Task: estimate the DFT-PBEsol result for ordered W0.75Mo0.25C (Imm2).
Answer: longest distance from C to its first shell of neighbours 2.193 Å

Q: What does DFT-PBE give for InGaSbAs (R3m)?
A: The volume is 30 Å³/atom.

Task: estimate the PET-OMAD-S (machine-learned potential) result for 2H-silicon carbide (P63mc) (-1.5% uniaxial strain along [0001]).
Answer: lowest optical phonon at the zone centre (negative if imaginary) 252.1 cm⁻¹

Q: What does BLYP give for hexagonal cadmium telluride?
A: The volume is 38 Å³/atom.
In experiments on CdTe (F-43m), the volume is 34.01 Å³/atom (diffraction).

Task: estimate the GW (G0W0@PBE) result for wurtzite GaP (P63mc).
Answer: computed band gap 2.0 eV
Experimentally, GaP (wurtzite, P63mc) has a band gap of 2.13 eV (nanostructure, 4 K).

Task: estimate the SevenNet-0 (machine-learned potential) result for ordered Cd0.25Zn0.75Se (P-43m).
Answer: shear modulus (Hill average) 18.49 GPa, Young's modulus (Hill average) 49.80 GPa, elastic constant C11 68.32 GPa, elastic constant C12 46.84 GPa and elastic constant C44 26.61 GPa

Q: What does DFT (LDA) give for Pb2HfTiO6 (R3m)?
A: The volume is 13 Å³/atom.

Q: What does PET-OMAD-S (machine-learned potential) give for PtCuSn2 (Pnnm) (+3% biaxial strain in the (001) plane)?
A: The volume is 20 Å³/atom.

Task: estimate the DFT-r2SCAN result for rutile iridium oxide (+2% biaxial strain in the (110) plane).
Answer: density of states within about 0.2 eV of the Fermi level 0.513 states/eV per atom, energy relative to the unstrained cell 18.26 meV/atom and mean in-plane stress, positive in tension 13.29 GPa

Q: What does r2SCAN+rVV10 give for Sn2Ge2SSe3 (Pm)?
A: The hole mass (harmonic mean over directions) is 0.432 m_e.

Task: estimate the DFT (LDA) result for HfZrS4 (P-3m1) (+3% biaxial strain in the (0001) plane).
Answer: volume 22 Å³/atom

Q: What does MS2 give for GeSi2C2Sn (P3m1) (+3.6% biaxial strain in the (0001) plane)?
A: The density of states within about 0.2 eV of the Fermi level is 0.066 states/eV per atom.

Task: estimate the DFT (LDA) result for rock salt aluminum antimonide (Fm-3m).
Answer: density of states within about 0.2 eV of the Fermi level 0.568 states/eV per atom and mean Fermi velocity 9.038 10⁵ m/s

Task: estimate the DFT-PBE result for Ag7Cu5Sn3Sb (Pmm2).
Answer: longest distance from Ag to its first shell of neighbours 3.403 Å

Q: What does CHGNet 0.3.0+D3(BJ) (machine-learned potential) give for GeC3O8 (C2) (+2% uniaxial strain along [100])?
A: The energy relative to the unstrained cell is 0.968 meV/atom and the uniaxial stress, positive in tension is 1.934 GPa.

Task: estimate the EAM (force field) result for 4H-Ag (P63/mmc) (remark: without LO-TO splitting).
Answer: top optical phonon 170 cm-1